Simulation summary

Compound  Symmetry  expt.  Theory  Volume [Å³ per atom]
Mg3Sr2S5  No. 139  -  DFT (r2SCAN)  23.8
AuSbO4  No. 14  -  DFT (r2SCAN)  11.5
WCu3La4O12  No. 194  -  r2SCAN+U  15.0
TcCCl7  No. 2  -  r2SCAN+rVV10  23.7
Al6Ge  No. 225  -  DFT (r2SCAN)  18.1
RhGa3  Cmcm  RhGa3 (Cmc21): volume = 15.56 Å³/atom (diffraction)  DFT (r2SCAN)  15.6
WSc2N4  No. 139  -  DFT (r2SCAN)  11.2
ilmenite-type zinc metagermanate  -  -  r2SCAN+U  9.9
RuSnSi2As5  Pbca  -  r2SCAN+rVV10  21.0
WVCoN4  No. 20  -  DFT (r2SCAN)  10.8
Ni2SiO5  No. 14  -  r2SCAN+U  9.9
VMoC  I41md  -  DFT (r2SCAN)  11.8
Fe2O(SO4)2·8H2O  No. 2  -  r2SCAN+U+rVV10  9.8
Ti2Cu3TlSe5  No. 63  -  DFT (r2SCAN)  20.2
Nb4P3N  No. 187  -  r2SCAN+rVV10  14.7
Sc2Si5Sb3  No. 11  -  r2SCAN+rVV10  23.7
GeAt2  No. 164  -  vdW-DF-cx  37.0
half-Heusler HfPtGe  F-43m  -  DFT (r2SCAN)  19.2
Mo2HfO6  No. 14  -  DFT (r2SCAN)  11.4
CoF3  C2/m  CoF3 (R-3c): volume = 12.09 Å³/atom (diffraction)  r2SCAN+U  12.7
WTaNaN4  No. 31  -  DFT (r2SCAN)  14.6
IrMn2O6  No. 12  -  r2SCAN+U  10.3
Sn3CuFe2Hf3  No. 189  -  DFT (r2SCAN)  18.0
NbNiF8  No. 2  -  r2SCAN+U+rVV10  12.7